Calculated properties

compound	symmetry	lab value	method	result
perovskite LaTiO2N	Imma, No. 74	-	hybrid DFT (HSE06)	atomic volume 12.1 Å³ per atom
xenotime YPO4	I4_1/amd, No. 141	optical gap 8.55 eV (powder, 7 K, exciton peak in VUV luminescence excitation spectrum), density 4.307 g/cm³ (xenotime (zircon type), 299 K, X-ray diffraction)	hybrid DFT (HSE06)	theoretical Eg^dir 8.06 eV; mass per unit volume 4.25 g/cm3; energy relative to competing phases -173 meV/atom